* Ba$_{4}$CuZn in P4/mmm: HSE06 lowest Γ-point phonon frequency excluding acoustic modes (imaginary reported as negative) 23.43 cm^-1
* Ca$_{3}$GeO in Imma: r2SCAN calculated min. direct gap 0.384 eV [experiment: band gap 0.8 eV (powder, diffuse reflectance)]
* ordered Hf$_{0.5}$Zr$_{0.5}$SnS$_{4}$ in C2/m: rVV10 density of states within about 0.4 eV of the Fermi energy 0.169 states/eV per atom, Voigt–Reuss–Hill shear modulus 19.65 GPa, Young's modulus E in the Hill approximation 50.04 GPa, max. Γ phonon freq. (computed cell) 317.8 cm^-1, mixing energy relative to ZrSnS$_{4}$ and HfSnS$_{4}$ in the P2/m structure 0.172 meV atom⁻¹, Poisson's ratio ν$_{H}$ in the Hill approximation 0.273
* cubic Rb2NaRhF6 in No. 225: PBEsol+DMFT maximum PM-phase persistent d-shell moment 0.005 μB, largest unscreened (instantaneous) d-shell local moment 0.789 μB
* BaPdBiO$_{6}$ in P312, on the lattice of BaPdSbO6: rMS-RPBEl density of states within about 0.2 eV of the Fermi energy 0.996 states/eV per atom
* Ti$_{2}$S in P6$_{3}$/mmc, on the lattice of Hf2S: PET-OMAD-S (machine-learned potential) (remark: without LO-TO splitting) highest Γ-point phonon frequency 250 cm^-1
* Fe$_{2}$NiGa inverse Heusler alloy: PBEsol compression modulus 200 GPa
* MoSi$_{2}$C$_{3}$ in P3m1: HSEsol density of states within about 0.2 eV of the Fermi energy 0.169 states/eV per atom
* CaPdSb2O6 in R3: r2SCAN (remark: doubtful: this method may have relaxed the cell to another structure than the given one) second-order elastic constant C$_{33}$ 50.09 GPa, second-order elastic constant C$_{44}$ 11.17 GPa
* RuCu$_{2}$Ag in F-43m: PBEsol (remark: without LO-TO splitting) highest Γ-point phonon frequency 212 cm^-1
* ordered Al$_{0.5}$Ga$_{0.5}$ in P-6m2: HSE06 density of states within about 0.2 eV of the Fermi energy 0.366 states/eV per atom
* orthorhombic MgSiN$_{2}$, -2.4% uniaxial strain along [100]: PBEsol calculated min. direct gap 4.565 eV [experiment: MgSiN2 (Pna21): smallest direct gap 6.35 eV (film, optical transmittance)]
* Fe$_{2}$Co$_{3}$Sn in P-3m1, on the lattice of Fe2Co3Ge: HSEsol total magnetic moment per atom 1.83 μB/atom
* PtNi$_{5}$ in P-6m2: LDA density of states within about 0.2 eV of the Fermi energy 1.957 states/eV per atom, spin polarization near E$_{F}$ -80.15 %, maximum site-projected spin moment 0.650 μB
* Ti$_{2}$AlN MAX phase, -0.5% biaxial strain in the (0001) plane: r2SCAN a 2.963 Å, unit cell dimension c 13.65 Å, crystallographic density D$_{x}$ 4.376 g/cm³, mean nearest-neighbour distance 2.260 Å, shortest center-to-vertex distance in the Al coordination polyhedron 2.820 Å, maximum first-shell Al–neighbour separation r$_{max}$ 2.963 Å [experiment: unstrained Ti2AlN (211 MAX phase, P63/mmc): density 4.25 g/cm³; unstrained Ti2AlN (H phase, P63/mmc): a = 2.991, c = 13.619 Å]
* SnSi2 in P2/m: HSEsol calculated min. direct gap 0.426 eV
* Zn2GeSiSb2As2 in C2: PBEsol+SOC calculated VBM–CBM gap 0.00 eV
* orthorhombic perovskite YInO$_{3}$: r²SCAN+D3(BJ)-ATM static ε$_{r}$ 35.9 [experiment: YInO3 (hexagonal, P63cm): static permittivity 10 (298 K, impedance analysis)]
* MgTaPt$_{2}$ in P4/mmm: r2SCAN density of states within about 0.2 eV of the Fermi energy 0.345 states/eV per atom, average Fermi velocity 6.884 10⁵ m/s, Voigt–Reuss–Hill shear modulus 93.50 GPa, Young's modulus E in the Hill approximation 238.5 GPa, Poisson's ratio ν$_{H}$ in the Hill approximation 0.275, polycrystalline longitudinal elastic wave velocity v$_{l}$ 4.395 km/s
* KSbTe$_{2}$ in R-3m: PBEsol compression modulus 29 GPa
* Be$_{2}$C$_{3}$ in Pnnm, +2.4% uniaxial strain along [010]: PBEsol calculated min. direct gap 2.071 eV
* wurtzite AlSb: HSEsol calculated VBM–CBM gap 1.55 eV [experiment: AlSb (sphalerite, F-43m): band gap 1.6 eV (298 K)]
* MgCd2S2Se in Imm2: LDA calculated min. direct gap 1.220 eV
* ordered PbS$_{0.75}$Se$_{0.75}$Te$_{0.5}$ in P3m1: r²SCAN+rVV10 crystallographic density D$_{x}$ 7.087 g/cm³, mean nearest-neighbour distance 2.807 Å, a 3.936 Å, unit cell dimension c 24.74 Å, average distance from the Pb site to its first coordination shell 2.879 Å